* Sc2InN3 in C2/c: DFT-HSE06 calculated E<sub>g</sub> (direct) 2.605 eV
* Be2 Cd2 S1 Te3 in #25, constrained to the Be<sub>2</sub>Hg<sub>2</sub>STe<sub>3</sub> lattice: DFT-HSE06 calculated E<sub>g</sub> (direct) 1.902 eV
* BaMoO4 in P21/m: mBJ calculated E<sub>g</sub> (direct) 4.682 eV; vs experiment: BaMoO4 (scheelite, I41/a): optical gap = 4.3 eV (powder, solid-state synthesis at 900 C, crystallite size 154 nm, UV-Vis absorption)
* Ga1 Sb1, +1% (001) biaxial strain: M06-SX calculated E<sub>g</sub> (direct) 0.876 eV, energy relative to the unstrained structure 1.322 meV atom⁻¹, mean in-plane stress (negative in compression) 0.871 GPa; vs experiment: unstrained Ga1 Sb1 (F-43m): band gap = 0.8 eV (80 K, optical absorption edge)
* Cl1 F3 Pd1 Rb2 in #38, applied [001]–[010] shear of +2.25%: rSCAN calculated E<sub>g</sub> (direct) 2.049 eV
* Cd4 S2 Te3 Zn1 in #160: DFT-PBEsol (remark: doubtful: the gap is so narrow that the bands may be crossed or inverted) calculated E<sub>g</sub> (direct) 0.050 eV
* Pt1 Sb1 Y1 in #216, -2.25% strain applied along the [111] axis: r²SCAN0 calculated E<sub>g</sub> (direct) 1.464 eV; vs experiment: unstrained Pt1 Sb1 Y1 (F-43m): band gap = 0.16 eV (high-temperature resistivity)
* wurtzite BeS, +1.5% (11-20) biaxial strain: SCAN0 calculated E<sub>g</sub> (direct) 7.253 eV, energy relative to the unstrained structure 4.715 meV atom⁻¹, mean in-plane stress (negative in compression) 3.458 GPa